First-principles data

## CoYCsS3 (#63)
r2SCAN+rVV10 results
volume: 26 Å^3/atom

## MnRb2I6 (#164)
DFT-PBE results
volume: 47 Å^3/atom

## FeSrNaH6 (#216)
DFT-r2SCAN results
volume: 11 Å^3/atom

## GeTe (#186)
r2SCAN+D4 results
volume: 30 Å^3/atom
expt.: GeTe (Fm-3m): volume 27.27 Å³/atom (diffraction)

## CaCdSn (P-62m)
r2SCAN+rVV10 results
volume: 26 Å^3/atom

## Ho3Mg3CuAu2 (P-62m)
DFT-r2SCAN results
volume: 22 Å^3/atom

## PdKGe2 (#166)
r2SCAN+rVV10 results
volume: 24 Å^3/atom

## Fe2As (#62)
DFT-r2SCAN results
volume: 14 Å^3/atom
expt.: Fe2As (P4/nmm): volume 13.10 Å³/atom (diffraction)

## HfMgF6 (#225)
DFT-HSE06 results
volume: 16 Å^3/atom

## K3OsO5 (P3121)
DFT-r2SCAN results
volume: 18 Å^3/atom

## Li2MgH4 (Pbam)
DFT-r2SCAN results
volume: 9 Å^3/atom

## FeLaSb2 (#129)
DFT-r2SCAN results
volume: 25 Å^3/atom

## RhNi7V2 (#6)
DFT-PBE results
volume: 12 Å^3/atom

## elpasolite ScLiK2F6
DFT-r2SCAN results
volume: 13 Å^3/atom

## pyrargyrite Ag3SbS3
r2SCAN+rVV10 results
volume: 21 Å^3/atom
expt.: volume 21.94 Å³/atom (diffraction)

## Cm2NiRu3 (#166)
DFT-r2SCAN results
volume: 17 Å^3/atom